Simulation summary

Task: estimate the rVV10 result for monoclinic InGa₅Se₅S in Cm (at 2 GPa).
Answer: volume 24.5 Å³ per atom

Task: estimate the BLYP result for Ni2In3 in P-3m1 (+1% biaxial strain in the (11-20) plane).
Answer: density of states within about 0.2 eV of the Fermi level 0.335 states/eV per atom

Task: estimate the PBEsol result for Al5P2AsBi2 in C2.
Answer: formation energy -0.23 eV per atom

Task: estimate the r2SCAN+D4 result for monoclinic InSbSTe₂ in C2/m.
Answer: volume 29.8 Å³ per atom

Task: estimate the HSE06+D3(BJ) result for InGaSe2I2 in Cm.
Answer: calculated band gap 2.00 eV

Task: estimate the LDA result for tetragonal YNiSi in P4/nmm.
Answer: volume 16.8 Å³ per atom

Task: estimate the HISS result for B2 ZrRu.
Answer: volume 17.1 Å³ per atom
Measurements on it find a volume of 17.21 Å³/atom (diffraction).

Q: What does LDA give for tetragonal K₂CsOBr in P4/mmm?
A: The volume is 29.1 Å³ per atom.